First-principles data

At the Vashishta (force field) level, α-quartz SiO2 (P3121) (at 5 GPa) (remark: without LO-TO splitting) shows a maximum zone-center phonon frequency (no LO-TO splitting) of 660 cm^-1. In the lab, SiO2 (P3221) at ambient pressure shows a highest zone-centre phonon of 1157 cm⁻¹ (1.5 K, infrared reflectivity fit). According to PET-OMat-S (machine-learned potential), AlHf6SiC4 (P-6m2) (remark: without LO-TO splitting) has a maximum zone-center phonon frequency (no LO-TO splitting) of 626 cm^-1. According to MACE-MPA-0 (machine-learned potential), NiPtFeMn (Pmmm) (remark: without LO-TO splitting) has a maximum zone-center phonon frequency (no LO-TO splitting) of 261 cm^-1. According to PBE, ZrHfN2 (P-6m2) (remark: without LO-TO splitting) has a maximum zone-center phonon frequency (no LO-TO splitting) of 630 cm^-1. At the MACE-MPA-0+D3(BJ) (machine-learned potential) level, Cd2AsBr (P3m1) (remark: without LO-TO splitting) shows a maximum zone-center phonon frequency (no LO-TO splitting) of 213 cm^-1. According to PET-OMAD-S (machine-learned potential), TaScLi2Te4 (P2/m) (remark: without LO-TO splitting) has a maximum zone-center phonon frequency (no LO-TO splitting) of 297 cm^-1. According to MACE-MPA-0 (machine-learned potential), TiGe2O6 (C222) (remark: without LO-TO splitting) has a maximum zone-center phonon frequency (no LO-TO splitting) of 914 cm^-1. According to GFN1-xTB (tight binding), GaN (-1% [1-100] uniaxial strain) (remark: without LO-TO splitting) has a maximum zone-center phonon frequency (no LO-TO splitting) of 462 cm^-1. When unstrained GaN (P63mc) is measured, the highest zone-centre phonon is 692 cm⁻¹ (300 K, inelastic x-ray scattering). At the rVV10 level, FeBr3 (R-3) (biaxially strained by +2.4% in the (0001) plane, cell otherwise fixed) (remark: without LO-TO splitting) shows a maximum zone-center phonon frequency (no LO-TO splitting) of 183 cm^-1. According to PBEsol, ScLiNa2F6 (Fm-3m) (remark: without LO-TO splitting) has a maximum zone-center phonon frequency (no LO-TO splitting) of 561 cm^-1. At the PBEsol level, MoWO6 (P4cc) (-2.4% biaxial strain parallel to (001)) (remark: without LO-TO splitting) shows a maximum zone-center phonon frequency (no LO-TO splitting) of 1039 cm^-1. At the Stillinger-Weber (force field) level, HgZnS2 (P-4m2) (-0.75% [100] uniaxial strain) (remark: without LO-TO splitting) shows a maximum zone-center phonon frequency (no LO-TO splitting) of 443 cm^-1. At the PBE level, SnIn2La (P4/mmm) (remark: without LO-TO splitting) shows a maximum zone-center phonon frequency (no LO-TO splitting) of 142 cm^-1. At the GFN1-xTB (tight binding) level, SnSi5C6 (P3m1) (at 1.5 GPa) (remark: without LO-TO splitting) shows a maximum zone-center phonon frequency (no LO-TO splitting) of 890 cm^-1. According to PET-OMat-S (machine-learned potential), Sb3Ga2P5 (R3m) (remark: doubtful: it relaxed to a cell whose proportions differ from the given one's by over 8%; without LO-TO splitting) has a maximum zone-center phonon frequency (no LO-TO splitting) of 370 cm^-1. At the BLYP level, RuAl2 (Fm-3m) (remark: without LO-TO splitting) shows a maximum zone-center phonon frequency (no LO-TO splitting) of 288 cm^-1. At the PET-OMat-S (machine-learned potential) level, NiAs-type NiSe (remark: without LO-TO splitting) shows a maximum zone-center phonon frequency (no LO-TO splitting) of 221 cm^-1. At the PET-MAD-S 1.6 (machine-learned potential) level, ZrTiSiGe (Pmm2) (remark: without LO-TO splitting) shows a maximum zone-center phonon frequency (no LO-TO splitting) of 365 cm^-1. At the PBE+D3(BJ) level, WSeTe (P6_3mc) (-2.25% biaxial strain parallel to (0001)) (remark: without LO-TO splitting) shows a maximum zone-center phonon frequency (no LO-TO splitting) of 285 cm^-1. At the SevenNet-l3i5 (machine-learned potential) level, SnSi4C5 (R3m) (remark: without LO-TO splitting) shows a maximum zone-center phonon frequency (no LO-TO splitting) of 887 cm^-1. According to PET-OMAD-S (machine-learned potential), rock-salt ZrN (Fm-3m) (+1% biaxial strain parallel to (001)) (remark: without LO-TO splitting) has a maximum zone-center phonon frequency (no LO-TO splitting) of 502 cm^-1. According to PBE, B2 AlRu (+1% [111] uniaxial strain) (remark: without LO-TO splitting) has a maximum zone-center phonon frequency (no LO-TO splitting) of 312 cm^-1. At the MACE-MPA-0 (machine-learned potential) level, LaLi4Rb (P6/mmm) (-3% [0001] uniaxial strain) (remark: without LO-TO splitting) shows a maximum zone-center phonon frequency (no LO-TO splitting) of 263 cm^-1. According to AM05, Pb2AlTaO6 (Fm-3m) (on the lattice of Ba2AlTaO6) (remark: without LO-TO splitting) has a maximum zone-center phonon frequency (no LO-TO splitting) of 773 cm^-1. At the PBE level, In2PSb (P-4m2) (remark: without LO-TO splitting) shows a maximum zone-center phonon frequency (no LO-TO splitting) of 264 cm^-1. At the PET-OMAD-S (machine-learned potential) level, TeSe (P4/mmm) (-2.25% [110] uniaxial strain) (remark: without LO-TO splitting) shows a maximum zone-center phonon frequency (no LO-TO splitting) of 152 cm^-1. According to LDA, Sr4ICl7 (Pm) (remark: without LO-TO splitting) has a maximum zone-center phonon frequency (no LO-TO splitting) of 232 cm^-1. According to r2SCAN, A15 V3Si (Pm-3n) (+0.5% biaxial strain in the (111) plane) (remark: without LO-TO splitting) has a maximum zone-center phonon frequency (no LO-TO splitting) of 351 cm^-1. According to PBE, an isolated sheet of Sn2SSe (+2.4% uniaxial strain along the shortest lattice vector, other dimensions fixed) (remark: without LO-TO splitting) has a maximum zone-center phonon frequency (no LO-TO splitting) of 272 cm^-1. According to SevenNet-0 (machine-learned potential), InScN2 (P3m1) (remark: without LO-TO splitting) has a maximum zone-center phonon frequency (no LO-TO splitting) of 552 cm^-1. At the SevenNet-0+D3(BJ) (machine-learned potential) level, ScAlO3 (C2/m) (remark: without LO-TO splitting) shows a maximum zone-center phonon frequency (no LO-TO splitting) of 758 cm^-1. According to PBEsol, HfWSi (F-43m) (remark: without LO-TO splitting) has a maximum zone-center phonon frequency (no LO-TO splitting) of 237 cm^-1.